- Mo$_{2}$IrRh in I4/mmm: r2SCAN+rVV10 average DOS within approximately ±0.2 eV of the Fermi level 0.477 states/eV per atom, average v$_{F}$ 7.520 10⁵ m/s
- Hf$_{2}$Ni$_{2}$GaSb in I$\bar{4}$2d: DFT-PBEsol C$_{33}$ 259.1 GPa, C$_{44}$ 81.50 GPa, frequency of the highest optical mode at Γ in the computed cell 255.0 cm^-1, isotropic Poisson ratio (VRH) 0.256, polycrystalline longitudinal sound velocity 4.917 km/s, polycrystalline transverse sound velocity 2.815 km/s
- MoAl in Pmma: r2SCAN+rVV10 (remark: doubtful: it includes the strain energy of another functional's geometry) E$_{form}$ -0.1 eV per atom
- RbAgH$_{2}$Cl$_{4}$ in I222: DFT-r2SCAN calculated electronic band gap 3.8 eV
- Mo2InGaO6 in Pm: DFT-PBEsol average DOS within approximately ±0.2 eV of the Fermi level 0.340 states/eV per atom, maximum spin magnetic moment on a single atom 1.298 μ_B
- HgInPS in R3m: DFT-HSE06 E$_{form}$ -0.3 eV per atom
- YZr$_{2}$Au in P4mm: DFT-HSE06 softest optical mode frequency at q = 0 (negative if unstable) 86.13 cm^-1
- Pt$_{2}$AgS$_{3}$ in P$\bar{3}$m1: r2SCAN+SOC (remark: doubtful) m$_{e}$* 0.16 mₑ
- CrCo$_{2}$ in Immm: DFT-r2SCAN net spin moment 0.7 Bohr magnetons per atom
- Ca$_{5}$B$_{3}$O$_{9}$F in Cm, at 2 gigapascals: DD-RSH-CAM calculated electronic band gap 8.6 eV
- NbIr in P4/mmm: N12 softest optical mode frequency at q = 0 (negative if unstable) 144.8 cm^-1
- Ni2Ga2Al in P-3m1, -1% biaxial strain in the (0001) plane: DFT-r2SCAN average DOS within approximately ±0.2 eV of the Fermi level 0.239 states/eV per atom, energy relative to the unstrained structure 2.776 meV per atom, mean in-plane stress (negative in compression) -3.381 GPa
- SiO2 in Ibam, at 6 GPa: PBEsol+D3(BJ) (remark: without LO-TO splitting) highest-frequency Γ mode without LO–TO splitting 1042 cm^-1; vs expt.: SiO2 (rutile (stishovite), P42/mnm) at ambient pressure: highest zone-centre phonon 967 cm⁻¹ (Raman scattering)
- ScNiSi in P-62m: DFT-r2SCAN E$_{form}$ -0.8 eV per atom
- BeZn3S4 in P-43m: PBEsol+D3(BJ) bulk elastic modulus 88 GPa
- NiAlSb in F$\bar{4}$3m: PET-OMat-S (machine-learned potential) bulk elastic modulus 98 GPa